zircon-type GdVO<sub>4</sub> | r²SCAN | atomic volume: 14 Å3/atom [experiment: volume = 13.63 Å³/atom (diffraction)]
C2HgN2Se2 (space group C2/m), at 2 GPa | rev-vdW-DF2 | atomic volume: 19 Å3/atom
Cd4 Hg2 Se1 Te5 (space group No. 8), external pressure of 1 GPa | Stillinger-Weber (force field) | atomic volume: 32 Å3/atom
PtCo2PdNi4 (space group P-4m2) | GGA-PBEsol | atomic volume: 12 Å3/atom